First-principles data

- SrGa2Se4 (space group I422): r²SCAN+rVV10 V/N 26.4 A^3/atom
- 10H-lead iodide: r²SCAN+rVV10 V/N 42.4 A^3/atom; vs measured: PbI2 (R-3m): volume = 41.84 Å³/atom (diffraction)
- Tl2Cd2UO6 (space group C2/m): r2SCAN meta-GGA V/N 17.4 A^3/atom
- Au₄AgPt (space group Cmmm, No. 65): r2SCAN meta-GGA V/N 17.1 A^3/atom
- KNI (space group P21/c): r²SCAN+rVV10 V/N 39.7 A^3/atom
- PuScTl₂S₄ (space group P2/m, No. 10): r²SCAN+rVV10 V/N 24.9 A^3/atom
- SnMg₂La₃ (space group Cmmm, No. 65): r2SCAN meta-GGA V/N 31.2 A^3/atom
- Sn₃Co (space group P2₁/m, No. 11): r2SCAN meta-GGA V/N 22.0 A^3/atom
- Cs₂TeF₆ (space group P6₃mc, No. 186): r2SCAN meta-GGA V/N 21.4 A^3/atom
- ZrNiP (space group P-6m2): r2SCAN meta-GGA V/N 14.7 A^3/atom
- Li3VO4 (space group Pnma): r2SCAN meta-GGA V/N 10.7 A^3/atom; vs measured: Li3VO4 (Pmn21): volume = 10.65 Å³/atom (diffraction)
- VLi₂O₂F₂ (space group Cm, No. 8): r²SCAN+U V/N 9.8 A^3/atom
- C₁₄H₁₄FeO₇ (space group P2₁, No. 4): r²SCAN+rVV10 V/N 9.6 A^3/atom
- ThBa₆O₈ (space group Fm3̄m, No. 225): r2SCAN meta-GGA V/N 22.1 A^3/atom
- Zn₂SrRb₂S₄ (space group C2/m, No. 12): r²SCAN+rVV10 V/N 25.9 A^3/atom
- Sn₅Sc (space group Cmmm, No. 65): r2SCAN meta-GGA V/N 25.6 A^3/atom